DFT results

Task: estimate the DFT (r2SCAN) result for Ti2Co3Ni2Al3 (space group P4mm) (at 2 GPa) (remark: doubtful).
Answer: 589 nm reflectivity 43.91 %, 589 nm refractive index 3.224, k (589 nm) 2.269, 193 nm refractive index 1.689 and k (193 nm) 2.229

Q: What does DFT (r2SCAN) give for AlBiS (space group Cmc2$_1$) (-2% biaxial strain in the (001) plane)?
A: The longest Al bond length in the first coordination shell is 2.355 Å and the strain perpendicular to the (001) plane is 0.821 %.

Task: estimate the hybrid DFT (HSE06) result for Cd$_6$TiO$_8$ (space group Fm$\bar{3}$m) (at 4 GPa).
Answer: a-axis length 9.244 Å, density 7.150 g/cc, average nearest-neighbor distance ⟨d$_{NN}$⟩ 2.157 Å, shortest bond length from Cd to its first coordination sphere 2.311 Å, longest Cd bond length in the first coordination shell 2.334 Å and relative volume change -2.735 %

Q: What does DFT (r2SCAN) give for NiPtSi$_2$ (space group Pmn2$_1$)?
A: The atomic volume is 13.6 Å³ per atom.

Task: estimate the DFT (LDA) result for V$_2$Nb$_7$ (space group C2/m) (at 2 GPa).
Answer: density of states N(E) averaged over approximately E$_F$ ± 0.2 eV 1.601 states/eV per atom

Task: estimate the DFT (PBEsol) result for CePt$_2$Zn$_3$ (space group P6/mmm) (remark: doubtful).
Answer: density of states N(E) averaged over approximately E$_F$ ± 0.2 eV 1.409 states/eV per atom and maximum site-projected spin moment 0.467 μB

Q: What does DFT (r2SCAN) give for RuIr2Co (space group Pmmm) (spins parallel) (remark: doubtful)?
A: The magnetization M is 0.44 μ_B/atom.

Q: What does DFT (LDA) give for AgHgSI (space group Pmma) (+0.8% biaxial strain in the (001) plane)?
A: The electron effective mass m* is 0.23 m₀.

Q: What does WC give for Li$_4$CoSn$_2$S$_7$ (space group C2) (remark: doubtful: it includes the strain energy of another functional's geometry)?
A: The ΔH$_f$ is -0.79 eV per atom.

Q: What does EAM (force field) give for FeCo3Ni3 (space group I4mm)?
A: The elastic constant C$_{44}$ is 110.3 GPa, the Poisson's ratio (Hill) is 0.325, the longitudinal wave speed c$_L$ in a polycrystal is 5.430 km/s, the polycrystalline shear wave velocity is 2.763 km/s and the Θ$_D$ (elastic) is 413.2 K.

Task: estimate the DFT (r2SCAN) result for Pb$_3$TaZr$_2$O$_9$ (space group P$\bar{3}$m1) (on the lattice of Pb3TaTi2O9).
Answer: density of states N(E) averaged over approximately E$_F$ ± 0.4 eV 0.288 states/eV per atom

Q: What does r²SCAN+D4 give for diphosphorus trisulfide (space group P2$_1$/m)?
A: The atomic volume is 20.3 Å³ per atom.

Q: What does v2-sregTM give for B20 manganese monosilicide (space group P2$_1$3) (at 5 GPa)?
A: The calculated bandgap is 0.00 eV.
Experiment gives MnSi (P213) at ambient pressure a band gap of 0 eV (a metal, no gap).

Q: What does DFT (r2SCAN) give for C40 titanium disilicide (space group P6$_2$22) (at 3 GPa)?
A: The a-axis length is 4.673 Å, the lattice parameter c is 6.526 Å, the density is 4.199 g/cc, the average nearest-neighbor distance ⟨d$_{NN}$⟩ is 2.549 Å, the shortest bond length from Ti to its first coordination sphere is 2.570 Å and the longest Ti bond length in the first coordination shell is 2.738 Å.
In experiments on TiSi2 (Fddd) at ambient pressure, the density is 4.07 g/cm³. In experiments on TiSi2 (P6422), a = 4.69, c = 6.49 Å (film, Bragg-Brentano X-ray diffraction).

Q: What does DFT (LDA) give for NiAs-type barium monoxide?
A: The elastic constant C$_{33}$ is 180.9 GPa, the elastic constant C$_{44}$ is 31.00 GPa, the Poisson's ratio (Hill) is 0.322, the longitudinal wave speed c$_L$ in a polycrystal is 4.441 km/s, the polycrystalline shear wave velocity is 2.276 km/s and the Θ$_D$ (elastic) is 281.6 K.
As measured, BaO (Fm-3m) has a Poisson's ratio of 0.297 (isotropic average of measured elastic constants). As measured, BaO (rock salt, Fm-3m) has a longitudinal speed of sound of 4.523 km/s (298 K, adiabatic, Hill average of single-crystal constants, ultrasonic pulse), a transverse speed of sound of 2.43 km/s (polycrystal) and a Debye temperature of 290.9 K (298 K, from elastic constants, Hill average of single-crystal elastic constants, ultrasonic pulse).

Q: What does HSEsol give for carbon oxysulfide (space group R3m) (at 2 GPa)?
A: The calculated minimum direct band gap is 5.961 eV.

Q: What does DFT (LDA) give for MoPdSi (space group Pnma)?
A: The calculated bandgap is 0.00 eV.

Q: What does LAK give for KBaBi (space group F-43m) (remark: doubtful)?
A: The harmonic mean of the directional hole effective masses is 1.102 m₀.

Q: What does GW (G0W0@r²SCAN) give for Sr3GeO (space group Pnma) (-1.2% uniaxial strain along [010]) (remark: doubtful: the k-mesh, or the interpolation on it, may be too coarse)?
A: The calculated bandgap is 0.95 eV.

Q: What does TM give for ordered Ti$_{0.8}$Zr$_{0.2}$Se$_2$ (space group P$\bar{3}$m1) (+0.75% shear strain between [1-100] and [11-20])?
A: The density of states N(E) averaged over approximately E$_F$ ± 0.4 eV is 0.328 states/eV per atom.

Q: What does hybrid DFT (HSE06) give for PbZn$_4$Se$_5$ (space group I4/mmm) (remark: doubtful: it includes the strain energy of another functional's geometry)?
A: The ΔH$_f$ is -0.46 eV per atom.

Task: estimate the MACE-MPA-0 (machine-learned potential) result for Cu$_4$P$_6$N$_{12}$O (space group I$\bar{4}$3m).
Answer: ΔH$_f$ -0.25 eV per atom

Task: estimate the SOGGA result for CoIn$_4$Cu$_5$ (space group P3m1).
Answer: magnetization M 0.13 μ_B/atom

Q: What does hybrid DFT (HSE06) give for Au5InF8 (space group C2/m)?
A: The ΔH$_f$ is -1.12 eV per atom.

Q: What does PET-OMat-S (machine-learned potential) give for Pt4Ge (space group P-1)?
A: The bulk modulus K is 203 GPa.

Task: estimate the SCAN+rVV10 result for Sr2PdH4 (space group I4/mmm).
Answer: electron effective mass m* 0.43 m₀

Task: estimate the DFT (r2SCAN) result for zincblende beryllium sulphide (-1% biaxial strain in the (001) plane).
Answer: atomic volume 14.3 Å³ per atom

Task: estimate the GW (G0W0@r²SCAN) result for nickel(II) tungstate (space group P2/c) (spins up-up-down-down).
Answer: calculated bandgap 3.06 eV
As measured, NiWO4 (wolframite, P2/c) has a band gap of 2.97 eV.

Q: What does r²SCAN+rVV10 give for C$_7$H$_4$Cl$_2$O (space group P2$_1$)?
A: The calculated minimum direct band gap is 3.022 eV.

Q: What does DFT (LDA) give for AuNCO (space group Cmcm) (remark: doubtful)?
A: The harmonic mean of the directional hole effective masses is 0.464 m₀.

Q: What does DFT (PBEsol) give for Nb$_3$V$_2$Te$_4$ (space group Cm)?
A: The calculated bandgap is 0.00 eV.

Q: What does DFT (r2SCAN) give for Y$_6$MoO$_{12}$ (space group R$\bar{3}$) (remark: doubtful)?
A: The electron effective mass m* is 6.18 m₀.